How well do first-principles methods describe C4H16B10 (C2/c)?

Volume: calculated: r²SCAN+rVV10 8.38 Å³/atom | experiment: 8.89 Å³/atom (173 K, diffraction)